[rev-vdW-DF2] monoclinic Mo4S5SeTe2 (space group Cm): atomic volume = 20.2 Å³/atom
[r2SCAN+D3(BJ)] monoclinic In3GaSe4 (space group Pm): conduction-band effective mass = 0.11 m_e
[PET-OMAD-S (machine-learned potential)] hexagonal NbSi2, (0001) surface plane, film thickness 13.2 Å: E_surf = 2.13 J/m^2
[HSE] MgCdI4, 2D sheet: VBM depth below vacuum = 7.06 eV
[r²SCAN] rhombohedral CaSiGe (space group R3m), (11-20) surface plane, film thickness 11.7 Å: electron work function = 3.09 eV
[GGA-PBEsol] trigonal HfTi2N3 (space group P-3m1): lattice constant a = 3.060 Å, cell parameter along the c axis = 7.424 Å
[PET-OMat-S+D3(BJ) (machine-learned potential)] rhombohedral GaAlSb2 (space group R3m), (11-20) surface plane, film thickness 8.8 Å: E_surf = 0.71 J/m^2
[GGA-PBEsol] monoclinic LaYTa2O8 (space group Cm): atomic volume = 15.7 Å³/atom
[PET-OMAD-S (machine-learned potential)] PtCdGa (space group F-43m): ΔH_mix relative to PtCd2 (Fm-3m) and PtGa2 (Fm-3m) = 65.19 meV/atom
[LDA] hexagonal BN (space group P-6m2), 2D sheet, 1L (remark: doubtful): conduction-band effective mass = 0.88 m_e
[rev-vdW-DF2] rhombohedral NiTiCl6 (space group R3): magnetization M = 0.25 Bohr magnetons per atom
[r²SCAN] trigonal PtPBr (space group P3m1), neutral Br_Pt center, vs. pure elements, 27 atoms/cell (remark: doubtful: it includes the strain energy of another functional's geometry): defect formation energy = 1.62 eV
[LDA] tetragonal MgGePb2N4 (space group I-4), neutral V_Pb center (site 1 of 2), 32 atoms per supercell: electronic DOS in a window of about ±0.4 eV centered on the Fermi energy = 0.210 states/eV per atom
[EAM (force field)] tetragonal Fe2CoNi (space group P4/mmm): B0 = 157 GPa
[GGA-PBE] triclinic In2GaPAs2 (space group P1): lattice constant a = 4.220 Å, b-axis length = 7.319 Å, cell parameter along the c axis = 11.15 Å
[GGA-PBE] Mg2ZnO3 (space group Immm), (001) surface, 4.5 Å film: VBM depth below vacuum = 3.90 eV
[GGA-PBE] trigonal CaAl2Ge2 (space group P-3m1), (10-11) surface plane, film thickness 6.5 Å (remark: doubtful: the gap is so narrow that the bands may be crossed or inverted): theoretical electronic band gap = 0.09 eV
[GGA-PBE] TiHfZrNbO8 (space group Pmmm) (remark: doubtful: the run may have ended in a false, metastable or unconverged electronic or spin state): magnetization M = 0.00 Bohr magnetons per atom
[GGA-PBEsol] cubic SnS2 (space group Fd-3m), (001) surface plane, film thickness 10.4 Å: VBM depth below vacuum = 5.98 eV; vs experiment: SnS2 (2H polytype, hexagonal layered, P-3m1): ionisation energy = 6.44 eV (single crystal, (001) face, 300 K, XPS valence band and secondary electron cut-off)
[LDA+U] wolframite-type MnMoO4 (space group P2/c), (001) surface plane, film thickness 7.5 Å (remark: not the ground state; doubtful: it includes the strain energy of another functional's geometry): E_surf = 1.47 J/m^2
[SevenNet-0 (machine-learned potential)] monoclinic Na2ZnSnO4 (space group C2/m), (010) surface plane, film thickness 6.3 Å: E_surf = 1.07 J/m^2
[PET-OMat-S (machine-learned potential)] rhombohedral CoFe (space group R-3m), (11-20) surface plane, film thickness 3.7 Å: E_surf = 2.42 J/m^2
[LDA] monoclinic HfZrSn2S8 (space group Pm) (remark: doubtful: it includes the strain energy of another functional's geometry): formation enthalpy = -1.07 eV/atom
[GGA-PBE] orthorhombic WMoSi4 (space group Cmmm), (010) surface plane, film thickness 3.9 Å: electron work function = 4.49 eV
[GGA-PBEsol] triclinic Sb4Se3Te3 (space group P-1), (110) surface plane, film thickness 10.5 Å (remark: doubtful: the cells may differ in a second way, such as a distortion that only some of them made, so their differences needn't come from the stated change): z_max − z_min of the slab's atomic positions = 11.88 Å
[GGA-PBEsol] ScTaRuFe (space group P4mm): lattice constant a = 3.091 Å, cell parameter along the c axis = 6.249 Å, volumetric mass density = 10.64 g cm⁻³, average nearest-neighbor distance ⟨dNN⟩ = 2.650 Å, shortest interatomic distance = 2.597 Å
[GGA-PBE] hexagonal SiPb (space group P63mc), (10-10) surface plane, film thickness 3.8 Å: theoretical minimum vertical band gap = 1.028 eV
[GGA-PBE] monoclinic Mg2CdHgTe4 (space group Cm): atomic volume = 35.5 Å³/atom
[SevenNet-0 (machine-learned potential)] orthorhombic GeSiO4 (space group Cmmm), N_O center (next to 2 Ge and 1 Si), substitution level 1/16: ΔE_sub = 4.77 eV
[PET-OMat-S (machine-learned potential)] cubic YRh2 (space group Fd-3m), neutral Rh_Y center, supercell of 24 atoms, under rhodium-rich conditions: defect formation energy = 0.47 eV
[GGA-PBE] cubic CrFeCoSi (space group F-43m) (remark: doubtful): atomic volume = 11.2 Å³/atom
[SCAN] tetragonal TaVN (space group P4/nmm), neutral N_i center, 24 atoms per supercell: electronic DOS in a window of about ±0.4 eV centered on the Fermi energy = 0.401 states/eV per atom